Calculated properties

Task: estimate the HSE06+D3 result for Bi4SeSTe4 (Pm).
Answer: cell volume per atom 32.5 Å³/atom

Task: estimate the r2SCAN meta-GGA result for Cu2NiSn (R3m) (at 2.5 GPa).
Answer: cell volume per atom 13.3 Å³/atom
In experiments on Cu2NiSn (Fm-3m) at ambient pressure, the volume is 13.26 Å³/atom (diffraction).

Task: estimate the r2SCAN meta-GGA result for tetragonal B7N5P2 (I-4m2, No. 119).
Answer: cell volume per atom 7.4 Å³/atom

Q: What does PET-MAD-S 1.6 (machine-learned potential) give for orthorhombic AuPt3Zr2Hf2 (Pmm2, No. 25)?
A: The cell volume per atom is 19.2 Å³/atom.

Q: What does PET-OMat-S (machine-learned potential) give for cubic HfIr2Sc (Fm-3m, No. 225)?
A: The cell volume per atom is 17.3 Å³/atom.

Task: estimate the DFT (PBEsol) result for tetragonal In2PdMg5 (I4/mmm, No. 139) (+0.5% biaxial strain in the (001) plane).
Answer: cell volume per atom 20.0 Å³/atom

Q: What does r2SCAN meta-GGA give for cubic TaBiBa2O6 (Fm-3m, No. 225) (at 2.5 GPa)?
A: The cell volume per atom is 15.7 Å³/atom.

Task: estimate the r2SCAN+rVV10 result for trigonal Al6CuNiPt2 (P3m1, No. 156).
Answer: cell volume per atom 15.0 Å³/atom

Task: estimate the LDA+U result for tetragonal Pb2HfCaO6 (P4mm, No. 99).
Answer: cell volume per atom 14.3 Å³/atom

Task: estimate the r2SCAN meta-GGA result for monoclinic Al4La3Ge2 (C2/m, No. 12).
Answer: cell volume per atom 24.3 Å³/atom

Task: estimate the HSE06+D3 result for triclinic C12H10Cl2ZnN2O4 (P-1, No. 2) (+3% uniaxial strain along [100]).
Answer: cell volume per atom 10.7 Å³/atom

Task: estimate the r2SCAN+D4 result for C2H7N3O2 (P-1) (at 1 GPa).
Answer: cell volume per atom 7.4 Å³/atom
In the lab, C2H7N3O2 (P-1) at ambient pressure shows a volume of 7.98 Å³/atom (293 K, diffraction).

Task: estimate the DFT (PBEsol) result for B27-TiB (+1.5% uniaxial strain along [100]).
Answer: cell volume per atom 10.5 Å³/atom
Experiment gives unstrained TiB (Pnma) a volume of 10.67 Å³/atom (diffraction).

Q: What does CHGNet 0.3.0 (machine-learned potential) give for HfTaV2O6 (R3) (at 15 GPa)?
A: The cell volume per atom is 11.1 Å³/atom.

Task: estimate the r2SCAN meta-GGA result for monoclinic HfSi2O6 (C2, No. 5).
Answer: cell volume per atom 15.2 Å³/atom

Task: estimate the r2SCAN-L result for CrBO4 (I-4).
Answer: cell volume per atom 12.3 Å³/atom

Task: estimate the BLYP result for cubic GaRu3C (Pm-3m, No. 221).
Answer: cell volume per atom 13.8 Å³/atom

Q: What does rVV10 give for monoclinic P4SO6 (P2_1/c, No. 14) (at 1 GPa)?
A: The cell volume per atom is 15.2 Å³/atom.

Q: What does DFT (PBEsol) give for tetragonal SnInCu (I-4m2, No. 119)?
A: The cell volume per atom is 20.8 Å³/atom.

Q: What does AM05 give for orthorhombic Cu5Pt (Cmmm, No. 65) (at 5 GPa)?
A: The cell volume per atom is 11.6 Å³/atom.

Q: What does MACE-MPA-0 (machine-learned potential) give for trigonal NiPtPdTe6 (P312, No. 149)?
A: The cell volume per atom is 25.1 Å³/atom.

Q: What does r2SCAN meta-GGA give for triclinic W2Sc2BC2 (P1, No. 1) (+0.8% biaxial strain in the (001) plane)?
A: The cell volume per atom is 13.5 Å³/atom.

Q: What does PET-MAD-S 1.6 (machine-learned potential) give for cubic GaNiW6 (Pm-3, No. 200) (+3.6% biaxial strain in the (110) plane)?
A: The cell volume per atom is 15.7 Å³/atom.

Task: estimate the r2SCAN+D3(BJ) result for monoclinic Bi6S2Te7 (C2/m, No. 12) (-3% biaxial strain in the (100) plane).
Answer: cell volume per atom 33.5 Å³/atom

Task: estimate the MACE-MPA-0 (machine-learned potential) result for tetragonal CoZnC4N4Se4 (I-4, No. 82).
Answer: cell volume per atom 23.4 Å³/atom

Q: What does DFT (PBEsol) give for orthorhombic Ta2NbGe2Si4 (Fmm2, No. 42)?
A: The cell volume per atom is 14.9 Å³/atom.

Q: What does PET-OMat-S (machine-learned potential) give for monoclinic MgZr4 (C2/m, No. 12)?
A: The cell volume per atom is 23.0 Å³/atom.

Q: What does r2SCAN meta-GGA give for rhombohedral Co6Nb4Ta3 (R-3m, No. 166) (+1.5% biaxial strain in the (0001) plane)?
A: The cell volume per atom is 14.3 Å³/atom.

Task: estimate the SevenNet-0 (machine-learned potential) result for trigonal Cu7CdS5Se3 (P3m1, No. 156).
Answer: cell volume per atom 19.7 Å³/atom

Q: What does DFT (PBEsol) give for rhombohedral Bi6RuO12 (R-3, No. 148)?
A: The cell volume per atom is 14.6 Å³/atom.

Task: estimate the DFT (PBEsol) result for orthorhombic ZnCu2GeSe4 (Aem2, No. 39).
Answer: cell volume per atom 21.5 Å³/atom
As measured, ZnCu2GeSe4 (I-42m) has a volume of 21.73 Å³/atom (diffraction).

Q: What does SOGGA11 give for tetragonal In3NiSc4 (P4/mmm, No. 123) (spins alternating (110) planes)?
A: The cell volume per atom is 22.2 Å³/atom.